Ge2HfO8Zr (I-4, #82), ε_biax = +2% in the (001) plane | HSE06@PBE | calculated E_gap: 5.6 eV
rhombohedral AgBiSe2 (R-3m) | LDA (VWN) | calculated E_gap: 0.0 eV [lab value: AgBiSe2 (P-3m1): band gap 0.6 eV (at an unstated temperature)]
In4Se3S (P3m1) | PET-MAD-S 1.6+D3(BJ) (machine-learned potential) | shear modulus (VRH average): 15.52 GPa | polycrystalline Young's modulus (Hill): 39.75 GPa | C11: 70.83 GPa | C12: 25.01 GPa | C13: 12.34 GPa | C33: 43.06 GPa
ScInN2 (P4/mmm), at 4.5 GPa | GW (G0W0 from LDA) | calculated E_gap: 1.3 eV
Fe2MnPt (Pmm2, #25), ε_biax = +1% in the (100) plane | DFT-PBE | N(E) within ~0.2 eV of EF: 0.790 states/eV per atom | spin polarization around the Fermi energy: -16.87 % | max. atomic spin moment ms: 3.357 μ_B
cesium silver antimony iodide (P4/mmm, #123), uniaxial strain ε = -0.75% along [110] | MACE-MPA-0 (machine-learned potential) | E(ε) − E(0): 0.147 meV/atom | uniaxial tensile stress (negative in compression): -0.137 GPa
CO8SiSn2 (C2, #5), ε_biax = +2% in the (100) plane | PET-OMat-S (machine-learned potential) | cell volume per atom: 15 Å³/atom
Cr3CuN (Pm-3m) | DFT-PBE (remark: doubtful: a missing or small moment may come from starting with too little spin, or none) | E_f: -0.1 eV atom⁻¹
lead zirconate (Amm2, #38) | rev-vdW-DF2 | cell volume per atom: 15 Å³/atom [lab value: volume 14.36 Å³/atom (diffraction)]
Ni3Ru (R-3m, #166) | DFT-PBE | cell parameter a: 2.577 Å | c lattice constant: 24.62 Å | D_calc: 9.747 g/cc | mean nearest-neighbour (NN) spacing: 2.517 Å
MnPt4 (I4/mmm) | PET-OMat-S (machine-learned potential) | cell volume per atom: 15 Å³/atom
ordered W0.5Mo0.5S2, 2D sheet, uniaxial Δa/a0 = -1%, with a the shortest lattice vector | DFT-PBEsol | calculated E_gap: 1.8 eV
CdNa4Tl3 (P-4m2, #115), biaxially strained by -3% in the (100) plane, cell otherwise fixed | DFT-PBE | N(E) within ~0.2 eV of EF: 0.261 states/eV per atom | E(ε) − E(0): 8.069 meV/atom | direction-averaged in-plane stress σip (positive for tension): -1.711 GPa
Co8Cu2TaTi (R3m, #160), uniaxial strain ε = -1% along [0001] | vdW-DF-C09 (remark: doubtful) | magnetic moment: 0.5 μB/atom
Li16N8Nb2O (R-3, #148), ε_biax = -0.75% in the (11-20) plane | DFT-PBE | cell volume per atom: 10 Å³/atom
FeSi (Fm-3m) | DFT-PBE (remark: not the ground state) | magnetic moment: 0.6 μB/atom [lab value: FeSi (phase not stated): saturation moment per atom 0.1 μB (5 K, disordered alloy, per Fe atom, magnetisation measurements)]
ordered In0.5Ga0.5 (Aem2, #39) | LAK | N(E) within ~0.2 eV of EF: 0.201 states/eV per atom
ordered FeS0.5Se0.5 (P4mm, #99) | rVV10 (remark: doubtful; without LO-TO splitting) | ω_max(Γ): 388 1/cm
CdLiPd2 (Fm-3m, #225) | DFT-r2SCAN | softest optical mode frequency at q = 0 (negative if unstable): 121.1 1/cm
NiAs-type beryllium selenide | DFT-PBEsol | softest optical mode frequency at q = 0 (negative if unstable): -163.8 1/cm | mean high-frequency relative permittivity: 11.88 | n_avg (long-wavelength limit, mean over directions): 3.447 | double refraction (ne − no): 0.181 [lab value: BeSe (F-43m): electronic permittivity 6.1]
ScAlN2 (P4/mmm) | DFT-PBEsol | D_calc: 4.171 g/cc | mean nearest-neighbour (NN) spacing: 2.147 Å | cell parameter a: 3.037 Å | c lattice constant: 4.315 Å | average distance from the Sc site to its 6 nearest neighbors: 2.151 Å
ReRu (Pm-3m, #221) | DFT-PBEsol | N(E) within ~0.2 eV of EF: 1.755 states/eV per atom | mean magnitude of the group velocity on the Fermi surface: 3.914 10⁵ m/s | spin polarization around the Fermi energy: 6.18 % | max. atomic spin moment ms: 0.236 μ_B | relative total energy (P3m1 phase taken as zero): 644.0 meV/atom
Ni3Sb4Zr3 (I-43d, #220), at 5 GPa | DFT-r2SCAN (remark: without LO-TO splitting) | ω_max(Γ): 290 1/cm
1T-VTe2 (P-3m1), +1% uniaxial strain along [0001] | PBE+rVV10L | N(E) within ~0.2 eV of EF: 0.673 states/eV per atom | mean magnitude of the group velocity on the Fermi surface: 3.288 10⁵ m/s | spin polarization around the Fermi energy: 1.09 % | max. atomic spin moment ms: 0.716 μ_B